Calculations on Mg2CdSn3O6 in Cm with HSE06 yield a formation enthalpy of -1.67 eV per atom.
With GFN1-xTB (tight binding), we obtain for ScB4As5 in I-4 a θD from the mean sound velocity of 335.5 K.
With optB88-vdW, we obtain for CdLaPS in R-3m, #166 a directionally averaged hole effective mass (harmonic mean) of 0.795 m_e.
Calculations on beta-Ge3N4 with r²SCAN (remark: doubtful: two programs disagree under PBEsol) yield a directionally averaged hole effective mass (harmonic mean) of 5.699 m_e.
With SOGGA, we obtain for NiSiV in Pnma, #62 a DOS near EF (about ±0.4 eV) of 0.796 states/eV per atom.
Calculations on HfRh12Y2Zr in I4/mmm, #139 with PBEsol yield a formation enthalpy of -0.58 eV per atom.
Calculations on AsGa5N2P2 in Imm2, #44 (+1% [010] uniaxial strain) with r²SCAN yield an electron band mass of 0.11 m_e.
With PET-OMat-S (machine-learned potential), we obtain for C5CrSi2Ta2 in P3m1, #156 a volume per atom of 12.2 Å3/atom.
Calculations on beta-InSe (+1% [0001] uniaxial strain) with r2SCAN+D3(BJ) yield a strain energy of 0.270 meV per atom and a uniaxial stress (tension positive) of 0.282 GPa.
Calculations on Be2BO3H in R-3c (+3% biaxial strain in the (0001) plane, other dimensions held) with r²SCAN yield an electron band mass of 1.42 m_e.
With r²SCAN, we obtain for Co2FeRu5 in Cmmm, #65 (remark: not the ground state) a magnetic moment per atom of 0.56 μ_B/atom.
With PET-MAD-S 1.6 (machine-learned potential), we obtain for HgSiCl6 in R-3 a second-order elastic constant C11 of 41.90 GPa, a second-order elastic constant C12 of 26.85 GPa, a second-order elastic constant C13 of 22.93 GPa, a second-order elastic constant C33 of 70.36 GPa and a second-order elastic constant C44 of -1.77 GPa.
With PBEsol+D3(BJ), we obtain for LaLuO3 in P3m1 (+1.6% biaxial strain in the (11-20) plane) a computed direct gap Eg,dir of 4.135 eV. In the lab, LaLuO3 (Pnma) shows an optical gap of 5.6 eV (at an unstated temperature, on a single crystal).
Calculations on La3CoO in Pm-3m with MVS yield a magnetic moment per atom of 0.29 μ_B/atom.
With WC, we obtain for AlSb in R-3m, #166 a DOS near EF (about ±0.2 eV) of 0.533 states/eV per atom and an average Fermi velocity of 13.12 10⁵ m/s.
Calculations on La3LuMg4 in P4/mmm, #123 with HSEsol yield a volume per atom of 29.3 Å3/atom.
With r²SCAN, we obtain for AsGa2InNP in Pm, #6 (Pm ordering, 67% unlike pairs) a formation enthalpy of -0.32 eV per atom.
With PBEsol, we obtain for Ba5Ga in P4/mmm, #123 a formation enthalpy of -0.11 eV per atom.
With AM05, we obtain for AlAuTe4Zn in I-4, #82 (remark: doubtful: it includes the strain energy of another functional's geometry) a formation enthalpy of -0.05 eV per atom.
Calculations on Hf3IrAg2Al3 in P-62m (at 12 GPa) with r²SCAN yield a reflectance at 589 nm of 50.89 %, an index of refraction n for 589 nm light of 2.971, an imaginary part of the refractive index at 589 nm of 2.903, an index of refraction n for 193 nm light of 2.029 and an imaginary part of the refractive index at 193 nm of 2.015.
Calculations on Ti2CdI4 in C2/m (+1.6% biaxial strain in the (001) plane, other dimensions held) with PBEsol yield a strain energy of 1.330 meV per atom and an average in-plane normal stress (+ tensile, − compressive) of 0.646 GPa.
Calculations on GaS in R-3m, #166 (under 4 GPa pressure) with HSE06+D3 yield an electron band mass of 0.42 m_e.
Calculations on Rh in R-3m, #166 (under 4.5 GPa pressure) with r²SCAN yield a DOS near EF (about ±0.2 eV) of 1.452 states/eV per atom and an average Fermi velocity of 4.186 10⁵ m/s.
With SevenNet-l3i5 (machine-learned potential), we obtain for CuZn7 in Fmmm, #69 a volume per atom of 14.5 Å3/atom.
With PBEsol, we obtain for Gd2Sc2O in P4/mmm (at 8 GPa) a volume per atom of 19.2 Å3/atom.
Calculations on GeHf2 in I4/mcm, #140 (+1.5% [110] uniaxial strain) with MACE-MPA-0 (machine-learned potential) yield a strain energy of 2.772 meV per atom and a uniaxial stress (tension positive) of 3.052 GPa.
With SevenNet-l3i5 (machine-learned potential), we obtain for Nb2IrAl3 in P63/mmc a volume per atom of 15.7 Å3/atom.
With PBEsol, we obtain for Cl4HLi5 in I4/mmm, #139 a volume per atom of 15.1 Å3/atom.
Calculations on β-Mg2O7P2 with PBEsol yield an electron band mass of 0.46 m_e.
Calculations on AuCo4Sn5 in P4/mmm, #123 with PBEsol yield a magnetic moment per atom of 0.22 μ_B/atom.
With HSE06, we obtain for Cd3Hg2S3Te2 in I-4m2, #119 a computed band gap of 0.72 eV.
With r²SCAN, we obtain for Ir2LaSiSn in I4mm, #107 a volume per atom of 19.8 Å3/atom.